Simulation summary

PBEsol predicts that sphalerite zinc telluride has a refractive index difference n<sub>e</sub> − n<sub>o</sub> of 0.000.
PBE predicts that the (100) facet of Cu1 Ta1 Zr1 in No. 107 (5.8 Å film) has a density of states within about 0.2 eV of the Fermi energy of 1.107 states/eV per atom.
PBE0@PBE gives the (11-20) facet of ordered Mg<sub>0.5</sub>Zn<sub>0.5</sub>S<sub>0.5</sub>Se<sub>0.5</sub> in No. 156 (6.0 Å film) an ionization energy of 7.19 eV.
LAK gives a Pb-for-In substitution (site 1 of 4) in Au2 In2 Sb1 Sn1 in No. 25 (1 in 8) (remark: doubtful: it includes the strain energy of another functional's geometry) a substitution energy E<sub>sub</sub> of 0.26 eV.
revPBE+D3(BJ) predicts that the (010) facet of Ge1 O4 Pb1 in No. 65 (6.9 Å film) has an ionization energy of 7.44 eV.
r²SCAN gives Al4 Ir2 Pt1 in No. 12 (remark: doubtful: it includes the strain energy of another functional's geometry) an excess enthalpy over a mechanical mixture of C2/m Ir<sub>3</sub>Al<sub>4</sub> and C2/m Pt<sub>3</sub>Al<sub>4</sub> of -0.628 meV/atom.
r²SCAN gives the (101) facet of K1 Ni2 S2 in No. 139 (7.3 Å film) a computed bandgap of 0.00 eV. Experimentally, bulk K1 Ni2 S2 (I4/mmm) has a band gap of 0 eV (a metal, no gap).
r²SCAN gives the (11-20) facet of Pb1 Se1 Sn1 Te1 in No. 160 (8.8 Å film) an electron affinity of 3.60 eV.
optB88-vdW predicts that Lu substituting for Sc in ScNi2 in Fd-3m (1 in 8) (remark: doubtful: it includes the strain energy of another functional's geometry) has a substitution energy E<sub>sub</sub> of 0.11 eV.
WC predicts that TiWAl in Fmm2 has a density of states within about 0.2 eV of the Fermi energy of 0.803 states/eV per atom.
GFN1-xTB (tight binding) predicts that a neutral Ge vacancy in GeSi3 in R-3 (32-atom cell) has a density of states within about 0.4 eV of the Fermi energy of 0.319 states/eV per atom.
r²SCAN predicts that a free-standing 2D crystal of ordered Bi<sub>3</sub>SbSe<sub>0.5</sub>S<sub>5.5</sub> (remark: doubtful: the k-points may have missed a band edge, or a crossing of bands) has an ionization energy of 6.33 eV.
PBEsol gives neutral antisite Al on the Ga sublattice (next to 4 As) in Al1 As4 Ga5 P2 in No. 146 (24-atom cell) a mean outward displacement of first-shell atoms from the defect site of 0.004 Å and a maximum change in position of a host atom of 0.006 Å.
HSE06@PBE predicts that C1 Hf1 K4 S6 in No. 44 has a computed lowest direct bandgap of 3.180 eV.
PBE0@PBE predicts that the (11-20) facet of ordered Mg<sub>0.5</sub>Zn<sub>0.5</sub>Se in No. 160 (6.1 Å film) has a computed bandgap of 3.97 eV.
PBE gives the neutral O vacancy (site 2 of 2) in O8 Si2 Ta1 Y1 in No. 119 (36-atom cell, from the pure elements) a defect formation energy of 5.18 eV.
PBE predicts that ordered SrSe<sub>0.75</sub>S<sub>0.25</sub> in No. 221 has a directionally averaged hole effective mass (harmonic mean) of 0.447 m0, a polycrystalline shear modulus in the Voigt-Reuss-Hill approximation of 28.34 GPa, a Young's modulus (Voigt–Reuss–Hill average) of 69.70 GPa, an ω<sub>max</sub>(Γ) of the simulation cell of 158.2 cm-1, an excess enthalpy over a mechanical mixture of Fm-3m SrS and Fm-3m SrSe of 10.37 meV/atom and a Poisson's ratio from the Hill-averaged bulk and shear moduli of 0.230.
r²SCAN gives tetragonal tungsten monoboride a unit cell dimension a of 3.132 Å, a length of lattice vector c of 16.91 Å, a D<sub>calc</sub> of 15.59 g/cm3, a mean distance to the closest neighbouring atom of 2.104 Å and a minimum atomic pair distance r<sub>min</sub> of 1.889 Å. Experiment gives it a = 3.1, c = 17 Å (tetragonal) and a density of 15730 kg/m³ (tetragonal).
PBE predicts that the (11-20) facet of Au2 Bi1 In1 Sb2 in No. 160 (7.0 Å film) has a mean distance to the closest neighbouring atom of 2.767 Å, a distance between the top and bottom atomic planes of the slab of 5.592 Å and a minimum atomic pair distance r<sub>min</sub> of 2.663 Å.
PET-OMat-S (machine-learned potential) gives the (010) facet of Al1 Cu1 Ni1 in No. 8 (8.2 Å film) an E<sub>surf</sub> of 1.75 J/m^2.
PBE predicts that Bi2O2Se in I4/mmm has a C44 of 7.85 GPa and a Poisson's ratio from the Hill-averaged bulk and shear moduli of 0.360. Experimentally, Bi2O2Se (I4/mmm) has a Poisson's ratio of 0.36.
LDA predicts that the (11-20) facet of Mo1 Ru1 in No. 187 (12.3 Å film) has a computed bandgap of 0.00 eV. Experimentally, bulk Mo0.5Ru0.5 (alloy) has a band gap of 0 eV (a metal, no gap).
LDA predicts that the (010) facet of Al1 As1 P1 Tl1 in No. 6 (10.4 Å film) has an electron affinity of 4.54 eV.
r²SCAN gives a neutral B interstitial in Na2Au2PbGe in Cm (24-atom cell, from the pure elements) (remark: doubtful: it includes the strain energy of another functional's geometry) a defect formation energy of 1.81 eV.
r²SCAN gives Bi1 Cu1 in No. 194 a volume of 21.3 A^3/atom.
PW91 predicts that the (11-20) facet of Be1 O2 Zn1 in No. 156 (7.4 Å film) has an electron affinity of 3.34 eV.
r²SCAN predicts that a sheet of γ-GaSe in R3m (3 layers) has an electron affinity of 3.91 eV. Experimentally, GaSe (phase not stated) has an electron affinity of 3.35 eV.
optB88-vdW predicts that LaRu3Si2 in P6/mmm has a density of states within about 0.4 eV of the Fermi energy of 0.830 states/eV per atom.
r2SCAN+rVV10 predicts that a free-standing 2D crystal of 2H-tungsten disulfide in No. 194 (3 layers) has an electron affinity of 4.02 eV. Measurements on WS2 (R3m) find an electron affinity of 3.62 eV (film, 1 layer, inverse photoemission with UPS).
PW91 gives the (110) facet of CaF2-type cobalt disilicide (3.8 Å film) a work function Φ of 4.81 eV. Measurements on CoSi2 (Fm-3m) find a work function of 4.4 eV.
r²SCAN gives a neutral Ga vacancy (next to 1 As and 3 P) in In3Ga2P2As3 in R3m (30-atom cell, from the pure elements) (remark: doubtful) a defect formation energy of 3.53 eV.
r²SCAN predicts that the neutral Si vacancy (next to 2 Ge, 3 Si and 5 W) in ordered WGe<sub>0.5</sub>Si<sub>1.5</sub> in No. 65 (24-atom cell, from the pure elements) (remark: doubtful: it includes the strain energy of another functional's geometry) has a defect formation energy of 2.23 eV.